Benchmark for TmAu3Al7 (R-3c)

### Volume
| source | value | notes |
|---|---|---|
| r2SCAN | 17.67 Å³/atom | calculated |
| expt. | 17.56 Å³/atom | diffraction |